Calculated properties

Formula  Symmetry  System  Theory  Remark  Result  lab value
wurtzite SiGe  P63mc  +2.4% shear strain between [11-20] and [0001]  DFT-HSE06  without LO-TO splitting  highest Γ-point phonon frequency 420 cm-1  Si0.5Ge0.5 (diamond-type random alloy, Fd-3m): highest zone-centre phonon 490 cm⁻¹ (film, 300 K, Raman scattering)
HfHgS2  #166  -  DFT-r2SCAN  -  a-axis lattice constant 3.615 Å; c 29.59 Å; crystallographic density Dx 6.593 g/cc; average nearest-neighbour interatomic distance 2.775 Å  -
Ca2Al3  #43  -  PET-OMAD-S (machine-learned potential)  -  Voigt–Reuss–Hill shear modulus 25.93 GPa; Hill-averaged Young's modulus 64.56 GPa; ν_VRH 0.245; longitudinal sound speed in the polycrystalline material 5.856 km s⁻¹; transverse acoustic velocity vT in polycrystalline form 3.405 km s⁻¹; elastic Debye temperature θD 390.4 K  -
Mg3Sn2ZnO6  Pm  -  r2SCAN+rVV10  -  average electron effective mass 0.52 m_e  -
half-Heusler TiPtGe  F-43m  +1% uniaxial strain along [001]  WC  -  calculated Eg^dir 1.751 eV  -
ZrNbMo  #156  -  DFT-PBEsol  -  (ρλ)_avg over directions 6.545 10⁻¹⁶ Ω m²; resistivity–mean free path product in the basal plane 6.797 10⁻¹⁶ Ω m²; ρλ along the c-axis 6.093 10⁻¹⁶ Ω m²; ν_VRH 0.406; longitudinal sound speed in the polycrystalline material 4.880 km s⁻¹; transverse acoustic velocity vT in polycrystalline form 1.944 km s⁻¹  -
ZrTiSi4  C2/m  -  DFT-r2SCAN  -  enthalpy of formation -0.3 eV per atom  -
LaPdCu2  #160  -  DFT-HSE06  -  D(E) averaged from about 0.2 eV below to about 0.2 eV above EF 0.379 states/eV per atom; Fermi velocity averaged over the Fermi surface 5.762 10⁵ m/s  -
Cd2ZnSeTe2  P3m1  -  WC  doubtful: it includes the strain energy of another functional's geometry  enthalpy of formation -0.4 eV per atom  -
In3Ga5P2As6  R3m  +1.2% shear strain between [1-100] and [0001]  DFT-HSE06  -  calculated bandgap energy 0.6 eV  -
wurtzite ZnS  #186  +6.75% shear strain between [0001] and [11-20]  DFT-r2SCAN  -  average nearest-neighbour interatomic distance 2.326 Å; min. S–1NN distance 2.326 Å; longest S bond length in the first coordination shell 2.347 Å  -
MgNb2O6  #14  -  HLE17  doubtful  average electron effective mass 2.20 m_e  -
Zr3Te5Se  R3  -  rVV10  -  K0 29 GPa  -
Ba4CuAu3  P-6m2  -  r2SCAN+SOC  -  D(E) averaged from about 0.4 eV below to about 0.4 eV above EF 0.733 states/eV per atom; mixing enthalpy with respect to P63/mmc BaCu and P63/mmc BaAu -14.92 meV/atom  -
ordered Cd0.8Hg0.2S0.8Te0.2  #44  -  DFT-HSE06  -  enthalpy of formation -0.6 eV per atom  -
Zr3C2  P-3m1  +0.75% biaxial strain in the (11-20) plane  PET-MAD-S 1.6 (machine-learned potential)  -  atomic volume 16 Å³/atom  -
ordered In0.5Ga0.5P0.5As0.5  #25  -  DFT-PBEsol  -  atomic volume 24 Å³/atom  -
CaNiGe  #129  -  TM  doubtful: it includes the strain energy of another functional's geometry  enthalpy of formation -0.6 eV per atom  -
Sr2Sc2O5  C2/m  on the lattice of Ba2Sc2O5  DFT-HSE06  -  calculated Eg^dir 4.754 eV  -
SnCO2Cl  C2/m  -  SevenNet-0 (machine-learned potential)  -  enthalpy of formation -1.2 eV per atom  -
Cs2RbTlCl4  #139  +1% uniaxial strain along [001]  DFT-PBEsol  -  calculated bandgap energy 3.9 eV  -
Cd5S2SeTe2  C2/m  -  MACE-MPA-0 (machine-learned potential)  without LO-TO splitting  highest Γ-point phonon frequency 203 cm-1  -
ZnHg5S2Te4  #156  -  Stillinger-Weber (force field)  -  Voigt–Reuss–Hill shear modulus 16.51 GPa; Hill-averaged Young's modulus 44.58 GPa; elastic tensor component C11 72.37 GPa; elastic tensor component C12 38.72 GPa; elastic tensor component C13 36.54 GPa; elastic tensor component C33 78.04 GPa  -
In2Al2NSb3  Amm2  -  DFT-PBEsol  -  enthalpy of formation 0.0 eV per atom  -